Simulation summary

With PBEsol, we obtain for PdAg2ZnAl4 in Amm2, No. 38 an a of 8.207 angstrom, a unit cell dimension b of 2.956 angstrom, a c of 10.32 angstrom, a ρ of 6.572 g cm⁻³, an average nearest-neighbor distance ⟨d_NN⟩ of 2.631 angstrom and a shortest Ag–neighbor distance in the first coordination shell of 2.778 angstrom.
With vdW-DF-cx, we obtain for carbon in Fd-3m, No. 227 (remark: without LO-TO splitting) an ω_max(Γ) of 1309 cm-1. In the lab, it shows a highest zone-centre phonon of 1332 cm⁻¹ (diamond, single crystal, T2g, Raman).
Calculations on HgPtAs in P4/nmm (at 1.5 GPa) with r²SCAN (remark: doubtful) yield a N(E) within ~0.2 eV of E_F of 0.437 states/eV per atom.
With PBE, we obtain for cuprous oxide in Pn-3m, No. 224 (strained +1.5% in shear between [001] and [110]) (remark: without LO-TO splitting) an ω_max(Γ) of 611 cm-1. In experiments on unstrained Cu2O (Pn-3m), the highest zone-centre phonon is 79 meV (Γ4- (Γ15-) mode).
With PBE+D3, we obtain for Si5GeN8 in Pm (+3% biaxial strain in the (001) plane, other dimensions held) a calculated minimum direct band gap of 3.644 eV.
With PBE, we obtain for Sc2GaN3 in P-3m1 a calculated energy gap of 0.83 eV.
With PBEsol, we obtain for ordered In0.25Al0.75N in P3m1, No. 156 a calculated energy gap of 1.38 eV.
Calculations on GaIn3O6 in R-3 with HSE06@PBE yield a calculated minimum direct band gap of 2.693 eV.
Calculations on TaW2Si6 in C222, No. 21 with optB88-vdW (remark: doubtful: it includes the strain energy of another functional's geometry) yield a formation energy of -0.19 eV per atom.
With PBE, we obtain for NiCuIn4 in I422 (on the lattice of AgCuIn4) (remark: doubtful: the k-mesh, or the interpolation on it, may be too coarse) a N(E) within ~0.2 eV of E_F of 0.498 states/eV per atom.
Calculations on SrAl2ZrO6 in R32, No. 155 with PBE yield an a of 5.317 angstrom, a c of 12.95 angstrom, a ρ of 5.167 g cm⁻³ and an average nearest-neighbor distance ⟨d_NN⟩ of 1.978 angstrom.
With HSE06@PBE, we obtain for ordered HfS0.5Se1.5 in P3m1, No. 156 a calculated energy gap of 1.02 eV. Measurements on HfS0.5Se1.5 (alloy, P-3m1) find a band gap of 1.35 eV (300 K, optical absorption edge).
Calculations on MoTiS4 in Cmmm with r²SCAN yield a V/N of 19.1 Å³ per atom.
Calculations on ordered Mg0.5Cd0.25Zn0.25O in P4/mmm, No. 123 with MACE-MPA-0 (machine-learned potential) (remark: without LO-TO splitting) yield an ω_max(Γ) of 535 cm-1.
Calculations on BaAlSiH in P3m1, No. 156 with rVV10 yield a second-order elastic constant C33 of 66.98 GPa, a second-order elastic constant C44 of 39.34 GPa, a Hill-averaged Poisson ratio of 0.196, a polycrystalline longitudinal sound velocity of 5.175 km/s, a polycrystalline shear wave velocity of 3.183 km/s and a Debye temperature Θ_D from the average sound velocity of 376.6 K.
Calculations on GdScTe2 in R-3m, No. 166 (under uniaxial strain of +1.6% in the [1-100] direction, other dimensions fixed) with PBE yield a calculated energy gap of 0.00 eV.
With r²SCAN, we obtain for CoAgAl2 in P4/mmm (+2% uniaxial strain along [001]) a magnetic moment per atom of 0.15 Bohr magnetons per atom.
Calculations on ordered Mg0.5Cd0.5Se0.25Te0.75 in Fmm2, No. 42 (+0.8% equibiaxial strain in (001)) with HSE06@PBE yield a calculated minimum direct band gap of 2.165 eV.
Calculations on AuAl in Pnma, No. 62 with PET-MAD-S 1.6 (machine-learned potential) yield a formation energy of -0.40 eV per atom. Measurements on AuAl (β) find a formation enthalpy of -0.401 eV/atom.
With PET-MAD-S 1.6 (machine-learned potential), we obtain for In2AlSbAs2 in I-4m2, No. 119 a shear modulus (VRH average) of 27.33 GPa, an isotropic Young's modulus in the Voigt–Reuss–Hill (VRH) scheme of 70.60 GPa, a second-order elastic constant C11 of 97.46 GPa, a second-order elastic constant C12 of 28.36 GPa, a second-order elastic constant C13 of 43.90 GPa and a second-order elastic constant C33 of 81.11 GPa.
Calculations on ordered NaGeCl1.5Br1.5 in P-4m2, No. 115 with LDA yield a V/N of 28.1 Å³ per atom.
With PBE+D3(BJ), we obtain for VSnS4 in P2/m (+1.5% biaxial strain in the (100) plane) a N(E) within ~0.2 eV of E_F of 0.476 states/eV per atom, a spin polarization ratio near the Fermi energy of 59.58 %, a maximum atom-resolved spin moment of 0.827 Bohr magnetons, an E_strain of 3.865 meV/atom and an average in-plane normal stress (+ tensile, − compressive) of 2.196 GPa.
Calculations on Co3Ag3Sn2 in R-3m, No. 166 with LDA yield a calculated energy gap of 0.00 eV.
With PBE, we obtain for ZrCrSi in Pnma a magnetic moment per atom of 0.00 Bohr magnetons per atom.